Computed values

SCAN predicts that Al2InGaO6 [R3] (+2% biaxial strain in the (0001) plane) (remark: doubtful) has a harmonic mean of the directional hole effective masses of 1.892 m0. DFT-PBEsol gives BaSrZr2O6 [P4/mmm] (+0.8% uniaxial strain along [001]) a calculated energy band gap of 3.18 eV. DFT-PBEsol gives PbSi3 [No. 115] (remark: without LO-TO splitting) a highest-frequency Γ mode without LO–TO splitting of 441 cm^-1. DFT-PBE gives Ru2GeSi [Fm-3m] a ΔHf of -0.40 eV per atom. PBE+D3(BJ) gives HfPtS4 [No. 10] (+2% biaxial strain in the (100) plane) a lowest optical phonon frequency at Γ (imaginary shown as negative) of -72.95 cm^-1. DFT-r2SCAN predicts that TiNiSi2 [No. 123] (+1.5% biaxial strain in the (001) plane) has a volume of 12.8 Å3/atom. vdW-DF-cx predicts that In5N2P3 [Imm2] has a volume of 21.6 Å3/atom. r²SCAN0 predicts that LiNbO3-type LiTaO3 (+0.75% biaxial strain in the (0001) plane) has a calculated min. direct gap of 6.359 eV. When unstrained LiTaO3 (R3c) is measured, the smallest direct gap is 4.9 eV (298 K). DFT-r2SCAN predicts that Sc3GaH12 [No. 166] has an average electron effective mass of 1.11 m0. DFT-PBE gives Si6C5Ge [No. 8] (+4.5% shear strain between [100] and [010]) a calculated energy band gap of 0.00 eV. DFT-PBEsol predicts that BaCuSF [P4/nmm] has a volume of 18.2 Å3/atom. SevenNet-l3i5+D3(BJ) (machine-learned potential) predicts that Sr2HfZrO6 [No. 123] has a ΔHf of -3.36 eV per atom. DFT-PBEsol predicts that HfZrS4 [No. 11] has a volume of 19.5 Å3/atom. r²SCAN+D3(BJ) gives Al2NP [No. 160] a volume of 14.8 Å3/atom. DFT-PBE predicts that Nb2AlC MAX phase [No. 194] (+1.5% biaxial strain in the (0001) plane) has a cell length a of 3.163 Å, a unit-cell parameter c of 13.77 Å, a ρ of 6.261 g cm⁻³, an average nearest-neighbor distance of 2.366 Å, a shortest Nb nearest-neighbour distance of 2.196 Å and a longest Nb–neighbour distance in the first coordination sphere of 2.196 Å. In experiments on unstrained Nb2AlC (P63/mmc), a = 3.107, c = 13.888 Å (X-ray diffraction) and the density is 6.44 g/cm³ (ceramic). DFT (LDA) gives Ru2N [No. 166] (on the lattice of Mo2N) a near-Fermi-level density of states (DOS, window half-width ≈ 0.2 eV) of 1.401 states/eV per atom and an average vF of 3.110 10⁵ m/s.